Calculated properties

TmSc2Bi (space group Cmcm) / r²SCAN (remark: 4f moments left out; the magnetic order is undecided) / largest atomic moment: 0.44 μB / magnetisation: 0.17 T / size of the spin polarisation at Fermi level: 22 % / lead of parallel spins over the best other order: 0.0 meV per magnetic atom
tetragonal TiV2N (space group P4/nmm) / r²SCAN / largest atomic moment: 0.93 μB / magnetisation: 0.00 T / size of the spin polarisation at Fermi level: 0.00 % / lead of parallel spins over the best other order: -34 meV per magnetic atom
tetragonal Fe2B / revTPSS / largest atomic moment: 1.95 μB / magnetisation: 1.69 T / size of the spin polarisation at Fermi level: 18 % / lead of parallel spins over the best other order: 97 meV per magnetic atom [expt.: ordered moment 1.9 μB (tetragonal CuAl2-type, for Fe), saturation magnetisation 1.51 T (293 K)]
inverse Heusler Fe2CoGa / OFR2 / largest atomic moment: 2.57 μB / magnetisation: 1.38 T / size of the spin polarisation at Fermi level: 40 % / lead of parallel spins over the best other order: 75 meV per magnetic atom [expt.: Fe2CoGa (L2_1, Fm-3m): saturation moment per atom 1.27 μB]
Fe3Rh (space group P4/mmm) / r²SCAN / largest atomic moment: 3.15 μB / magnetisation: 2.23 T / size of the spin polarisation at Fermi level: 39 % / lead of parallel spins over the best other order: 99 meV per magnetic atom [expt.: Fe0.75Rh0.25 (alloy): saturation moment per atom 2.39 μB (0 K)]
U2Rh12Si7 (space group P-3) / r²SCAN (remark: the magnetic order is undecided) / largest atomic moment: 2.04 μB / magnetisation: 0.16 T / size of the spin polarisation at Fermi level: 30 % / lead of parallel spins over the best other order: 0.0 meV per magnetic atom
tetragonal KGdS4 (space group P4/nbm) / r²SCAN / largest atomic moment: 6.99 μB / magnetisation: 0.00 T / lead of parallel spins over the best other order: -4 meV per magnetic atom
orthorhombic La4Ni3O10 (space group Cmce) / r²SCAN (remark: the magnetic order is undecided) / largest atomic moment: 1.30 μB / magnetisation: 0.23 T / size of the spin polarisation at Fermi level: 100 % / lead of parallel spins over the best other order: 0.0 meV per magnetic atom
Sn2MoO6 (space group P42/mnm) / HSEsol / largest atomic moment: 1.06 μB / magnetisation: 0.00 T / lead of parallel spins over the best other order: -12 meV per magnetic atom
tetragonal GeMoO4 (space group I41md) / HSE06 (remark: the magnetic order is undecided) / largest atomic moment: 1.08 μB / magnetisation: 0.38 T / lead of parallel spins over the best other order: 1 meV per magnetic atom
rhombohedral MnFe3Si4 (space group R3) / r²SCAN / largest atomic moment: 2.23 μB / magnetisation: 0.68 T / size of the spin polarisation at Fermi level: 80 % / lead of parallel spins over the best other order: 12 meV per magnetic atom
orthorhombic LiCu2O2 (space group Pnma) / r²SCAN / largest atomic moment: 0.61 μB / magnetisation: 0.00 T / lead of parallel spins over the best other order: -6 meV per magnetic atom [expt.: ordered moment 0.85 μB (for Cu, give or take 0.15, the largest in an elliptical helix, the least 0.45 μB, at 12 K, by NMR and neutron diffraction, on a single crystal)]
monoclinic Ni3TeSe (space group P21/m) / r²SCAN+rVV10 / largest atomic moment: 0.56 μB / magnetisation: 0.00 T / size of the spin polarisation at Fermi level: 0.00 % / lead of parallel spins over the best other order: -5 meV per magnetic atom
Magnéli phase V5O9 / r²SCAN+U / largest atomic moment: 1.42 μB / magnetisation: 0.58 T / size of the spin polarisation at Fermi level: 100 % / lead of parallel spins over the best other order: 10 meV per magnetic atom
hexagonal YNi3Si2 (space group P6/mmm) / r²SCAN / largest atomic moment: 0.24 μB / magnetisation: 0.11 T / size of the spin polarisation at Fermi level: 3 %
triclinic NaBa6 (space group P-1) / r²SCAN (remark: the magnetic order is undecided) / largest atomic moment: 0.12 μB / magnetisation: 0.02 T / size of the spin polarisation at Fermi level: 19 %
MoCr3 (space group Cmcm) / r²SCAN / largest atomic moment: 2.60 μB / magnetisation: 0.02 T / size of the spin polarisation at Fermi level: 5 %
Co7Ga3 (space group C2/m) / r²SCAN / largest atomic moment: 2.19 μB / magnetisation: 1.09 T / size of the spin polarisation at Fermi level: 32 % / lead of parallel spins over the best other order: 35 meV per magnetic atom
cubic Co2FeGa (space group Fm-3m) / r²SCAN / largest atomic moment: 2.95 μB / magnetisation: 1.32 T / size of the spin polarisation at Fermi level: 6 % / lead of parallel spins over the best other order: 149 meV per magnetic atom [expt.: saturation moment per atom 1.292 μB]
orthorhombic Fe13Pt3 (space group Amm2) / r²SCAN / largest atomic moment: 3.03 μB / magnetisation: 2.21 T / size of the spin polarisation at Fermi level: 50 % / lead of parallel spins over the best other order: 87 meV per magnetic atom
TbScTe (space group P4/nmm) / GGA-PBEsol (remark: 4f moments left out; the magnetic order is undecided) / largest atomic moment: 0.33 μB / magnetisation: 0.00 T / size of the spin polarisation at Fermi level: 0.00 % / lead of parallel spins over the best other order: -3 meV per magnetic atom
triclinic KMn(CO3)2 (space group P-1) / r²SCAN+U / largest atomic moment: 3.42 μB / magnetisation: 0.00 T / lead of parallel spins over the best other order: -9 meV per magnetic atom
elpasolite Rb2KFeF6 / r²SCAN+U (remark: the magnetic order is undecided) / largest atomic moment: 4.09 μB / magnetisation: 0.33 T / lead of parallel spins over the best other order: 0.0 meV per magnetic atom
monoclinic Ti2FeSi2 (space group C2/m) / r²SCAN+rVV10 / largest atomic moment: 1.00 μB / magnetisation: 0.00 T / size of the spin polarisation at Fermi level: 0.00 % / lead of parallel spins over the best other order: -15 meV per magnetic atom
monoclinic Mn3O5(OH) (space group Cm) / r²SCAN / largest atomic moment: 3.11 μB / magnetisation: 0.51 T / lead of parallel spins over the best other order: -25 meV per magnetic atom
Tm13In2 (space group P-1) / r²SCAN+rVV10 (remark: 4f moments left out; the magnetic order is undecided) / largest atomic moment: 0.19 μB / magnetisation: 0.00 T / size of the spin polarisation at Fermi level: 0.00 % / lead of parallel spins over the best other order: -3 meV per magnetic atom
Eu2SiS4 (space group P21/m) / r²SCAN (remark: the magnetic order is undecided) / largest atomic moment: 6.86 μB / magnetisation: 0.99 T / lead of parallel spins over the best other order: 2 meV per magnetic atom
tetragonal Ti2Bi (space group I4/mmm) / r²SCAN+rVV10 / largest atomic moment: 0.96 μB / magnetisation: 0.17 T / size of the spin polarisation at Fermi level: 38 %
Sc10Tl3Sb3 (space group P-62m) / r²SCAN (remark: the magnetic order is undecided) / largest atomic moment: 0.17 μB / magnetisation: 0.04 T / size of the spin polarisation at Fermi level: 7 % / lead of parallel spins over the best other order: 2 meV per magnetic atom
orthorhombic MnB4 (space group Pnnm) / r²SCAN / largest atomic moment: 0.74 μB / magnetisation: 0.00 T / size of the spin polarisation at Fermi level: 0.00 % / lead of parallel spins over the best other order: -15 meV per magnetic atom
trigonal La2GdO3 (space group P-3m1) / r²SCAN / largest atomic moment: 6.88 μB / magnetisation: 0.00 T / size of the spin polarisation at Fermi level: 0.00 % / lead of parallel spins over the best other order: -13 meV per magnetic atom
orthorhombic Gd3AlO6 (space group Cmc21) / r²SCAN+rVV10 (remark: the magnetic order is undecided) / largest atomic moment: 6.85 μB / magnetisation: 0.60 T / lead of parallel spins over the best other order: -4 meV per magnetic atom